Calculated properties

tetragonal WBaO4 by LDA => volume 16 Å³/atom
AgTi2 (space group I4/mmm), -1.5% (001) biaxial strain by r2SCAN => ab-plane ρ × λ 15.65 10⁻¹⁶ Ω m², ρλ product along [001] 10.61 10⁻¹⁶ Ω m², elastic strain energy 2.751 meV atom⁻¹, average in-plane stress (tensile positive) -1.269 GPa
BeTe (space group F-43m), +1.2% (110) biaxial strain by GFN1-xTB (tight binding) => elastic strain energy 3.793 meV atom⁻¹, average in-plane stress (tensile positive) 2.332 GPa
AlB2 (space group P6/mmm) by PBEsol => volume 8 Å³/atom
VTa2TiC4 (space group P4/mmm) by MACE-MPA-0 (machine-learned potential) => C44 180.7 GPa, Poisson's ratio νH in the Hill approximation 0.232, polycrystalline P-wave velocity 7.793 km/s, transverse acoustic velocity vT in polycrystalline form 4.602 km/s, Debye temperature (elastic) 695.2 K
HfTiN2 (space group P4/nmm) by PBEsol => ρ(300 K) 25 uOhm cm
TaZrCN (space group P3m1) by r2SCAN => frequency of the lowest Γ-point optical mode (negative values denote imaginary frequencies) 164.0 1/cm, phonon-limited basal-plane resistivity at room temperature 30.94 uOhm cm, ρc (phonon-limited, 300 K) 15.91 uOhm cm, EPC constant λ 0.350, electronic MFP λe (T = 300 K) 10.38 nm
Al4ZnMgO8 (space group F-43m) by rigid-ion Morse (force field) => bulk modulus 219 GPa
gamma-AlTi (space group P4/mmm), -1.5% (001) biaxial strain by PET-MAD-S 1.6 (machine-learned potential) => elastic strain energy 3.728 meV atom⁻¹, average in-plane stress (tensile positive) -2.602 GPa
spinel-type MoLi2O4 by PET-OMAD-S (machine-learned potential) => polycrystalline P-wave velocity 5.966 km/s, transverse acoustic velocity vT in polycrystalline form 3.364 km/s, Debye temperature (elastic) 507.9 K
NaCl-type NaBr, -1.5% (110) biaxial strain by LDA => electron band mass 0.30 m_e
B1 LiCl by PBE => Poisson's ratio νH in the Hill approximation 0.214, polycrystalline P-wave velocity 5.508 km/s, transverse acoustic velocity vT in polycrystalline form 3.323 km/s, Debye temperature (elastic) 423.7 K; vs lab value: Poisson's ratio = 0.245 (298 K), longitudinal speed of sound = 5.273 km/s (rock salt, 295 K, Hill average of measured single-crystal constants, ultrasonic pulse), transverse speed of sound = 3.108 km/s (rock salt, 300 K, Hill average of single-crystal constants, ultrasonic pulse), Debye temperature = 422 K
rhombohedral Al4C3, +2.25% axial strain in the [0001] direction by PBEsol => frequency of the lowest Γ-point optical mode (negative values denote imaginary frequencies) 166.0 1/cm, average κL at room temperature 23.91 W/m·K, basal-plane (⊥ c) lattice thermal conductivity at room temperature 25.05 W/m·K, c-axis component of the lattice thermal conductivity tensor at room temperature 21.62 W/m·K, direction-averaged lattice contribution to the thermal conductivity at room temperature with every element isotopically pure 23.97 W/m·K
BaCO3 (space group R3m), +4.5% uniaxial strain along [0001] by GW (G0W0 from PBE) => calculated E_gap 6.8 eV
VZrC (space group R3m) by PBEsol => bulk modulus 167 GPa
NaCl-type LaTe, -4.5% (111) biaxial strain by PBE => electronic density of states near the Fermi level (within about 0.2 eV) 0.524 states/eV per atom, mean magnitude of the group velocity on the Fermi surface 7.998 10⁵ m/s, average in-plane stress (tensile positive) -1.793 GPa
CdSnS2 (space group P3m1), on the lattice of CdZnS2 by r2SCAN => electronic density of states near the Fermi level (within about 0.2 eV) 0.087 states/eV per atom
B1 CsF, P = 6 GPa by GLLB-SC => calculated E_gap 10.0 eV; vs lab value: CsF (NaCl structure, Fm-3m) at ambient pressure: band gap = 9.8 eV
VTaC2 (space group R3m) by r2SCAN (remark: without LO-TO splitting) => highest-frequency Γ mode without LO–TO splitting 659 1/cm
InAlO3 (space group R3m), +2.4% biaxial strain in the (0001) plane by PBE (remark: doubtful) => directionally averaged hole effective mass (harmonic mean) 1.724 m_e
PtHfSi (space group F-43m), (001) plane strained biaxially by +2.4%, remaining dimensions unchanged by vdW-DF-C09 => calculated Eg^dir 1.977 eV
hcp Cd (space group P6_3/mmc) by r2SCAN => volume 22 Å³/atom; vs lab value: volume = 21.59 Å³/atom (diffraction)
zincblende CdS, +1% (111) biaxial strain by revPBE+D3(BJ) => volume 25 Å³/atom; vs lab value: unstrained CdS (F-43m): volume = 24.81 Å³/atom (diffraction)
InBPSb (space group R3m), -1.5% (0001) biaxial strain by PBEsol (remark: doubtful: the gap is so narrow that the bands may be inverted) => electron band mass 0.31 m_e
beta-GaCo by PBEsol => volume 11 Å³/atom; vs lab value: volume = 11.92 Å³/atom (diffraction)
InYN2 (space group R-3m) by PET-OMat-S+D3(BJ) (machine-learned potential) => bulk modulus 163 GPa
rocksalt SrS, +3.6% strain along [111], no Poisson relaxation by GW (G0W0 from PBE) => calculated E_gap 3.9 eV; vs lab value: unstrained SrS (rock salt, Fm-3m): band gap = 4.3 eV (indirect)
C (space group Fd-3m), at 10 GPa by r2SCAN => volume 6 Å³/atom; vs lab value: C (Fd-3m) at ambient pressure: volume = 5.67 Å³/atom (323 K, diffraction)
Be2SeS (space group P-4m2), SL with (m, n) = (3, 3) by PBEsol => ρ 3.453 g cm⁻³, mean NN distance 2.153 angstrom, lattice parameter a 3.530 angstrom, c lattice constant 14.94 angstrom, mean Se–neighbor distance (4 nearest neighbors) 2.200 angstrom, mean S–neighbor distance (4 nearest neighbors) 2.121 angstrom
Ru6YLaB4 (space group P6/mmm) by vdW-DF-cx (remark: doubtful: it includes the strain energy of another functional's geometry) => ΔH_mix relative to YRu3B2 (P6/mmm) and LaRu3B2 (P6/mmm) 9.006 meV atom⁻¹
AlGaP2 (space group P-4m2) by GLLB-SC => electron band mass 0.47 m_e
AuCu3-type YIn3 (space group Pm-3m) by r2SCAN => Poisson's ratio νH in the Hill approximation 0.296, polycrystalline P-wave velocity 3.664 km/s, transverse acoustic velocity vT in polycrystalline form 1.972 km/s, Debye temperature (elastic) 225.3 K